Calculated properties

Q: What does r2SCAN meta-GGA give for Sr2C2I (C2/c)?
A: The volume is 26.0 Å³ per atom.

Task: estimate the r²SCAN+rVV10 result for NNiZr3 (Cmcm).
Answer: volume 16.0 Å³ per atom

Task: estimate the r²SCAN+rVV10 result for RbBS8 (C2).
Answer: volume 24.5 Å³ per atom

Task: estimate the r²SCAN+rVV10 result for Ti(N3)Cl3 (titanium azide trichloride) (Cm).
Answer: volume 19.0 Å³ per atom

Q: What does r²SCAN+rVV10 give for YNi3Be2 (P6/mmm)?
A: The volume is 12.1 Å³ per atom.

Task: estimate the r2SCAN meta-GGA result for ordered Cs0.2Li0.8Cl (Pmc21).
Answer: volume 23.4 Å³ per atom

Task: estimate the r²SCAN+rVV10 result for Cs3Sc3Hf2S10 (Cm).
Answer: volume 27.5 Å³ per atom

Task: estimate the r2SCAN meta-GGA result for Ba2TiPoO6 (Fm-3m).
Answer: volume 14.8 Å³ per atom

Q: What does r²SCAN+U give for kotoite-type manganese orthoborate?
A: The volume is 10.5 Å³ per atom.
Experiment gives it a volume of 10.44 Å³/atom (diffraction).

Q: What does r2SCAN meta-GGA give for P3Si (Im-3)?
A: The volume is 16.9 Å³ per atom.

Task: estimate the r2SCAN meta-GGA result for BIn2LaRu2 (P4/mmm).
Answer: volume 18.7 Å³ per atom

Task: estimate the r2SCAN meta-GGA result for Ba2HNi3P3 (P4/mmm).
Answer: volume 18.4 Å³ per atom